Computed values

hcp titanium (biaxially strained by -0.8% in the (10-10) plane) was studied in DFT-LDA, where its volume equals 16.0 Å³/atom. In the lab, unstrained Ti (P63/mmc) shows a volume of 17.66 Å³/atom (diffraction).
SiO2 (space group Pna21) (-0.8% uniaxial strain along [001]) was studied in non-SCC DFTB (tight binding), where its volume equals 13.8 Å³/atom. In the lab, unstrained SiO2 (P3121) shows a volume of 12.58 Å³/atom (diffraction).
Within DFT-LDA, SnGe3Se4 (space group Pm) (biaxially strained by +1.5% in the (001) plane) is found to have a volume of 23.3 Å³/atom.
Within GGA-PBE, PbCdTe2 (space group R-3m) is found to have a volume of 31.7 Å³/atom.